First-principles data

We ran GGA-PBEsol on monoclinic Ga2 Ge1 O7 Si1 in Cm, No. 8 and found that its calculated smallest direct gap is 3.134 eV. We ran HSE on a (010)-oriented surface of monoclinic Ge3 S1 Te2 in Cm, No. 8 (6.1 Å thick film) and found that its calculated smallest direct gap is 1.012 eV. We ran HSE on the (110) surface of PbSn4Te5 in I4/mmm (6.4 Å film) and found that its calculated smallest direct gap is 1.102 eV. We ran PBE+D3(BJ) on a two-dimensional crystal of trigonal Br1 P1 Pt1 in P3m1, No. 156 (1L) and found that its calculated smallest direct gap is 2.090 eV. We ran HSE06+D3(BJ) on zincblende CdO and found that its calculated smallest direct gap is 0.994 eV. In experiments on CdO (phase not stated), the smallest direct gap is 2.28 eV (100 K, thermoreflectance). When a two-dimensional crystal of monoclinic As2 Te3 in C2/m, No. 12 (1L) is calculated with PBE+D3(BJ), the calculated smallest direct gap is 0.856 eV. In the lab, bulk As2 Te3 (monoclinic, C2/m) shows a band gap of 1.0 eV (0 K). When the (010) surface of PbSO3 in P21/m (8.0 Å film) is calculated with r2SCAN+rVV10, the calculated smallest direct gap is 2.924 eV. We ran DFT-LDA on a (100)-oriented surface of orthorhombic As3 In5 Sb2 in Imm2, No. 44 (6.8 Å thick film) and found that its calculated smallest direct gap is 0.643 eV. In the lab, InAs0.6Sb0.4 (random alloy without CuPt ordering, F-43m) shows a band gap of 0.12 eV (film, 13 K, photoluminescence).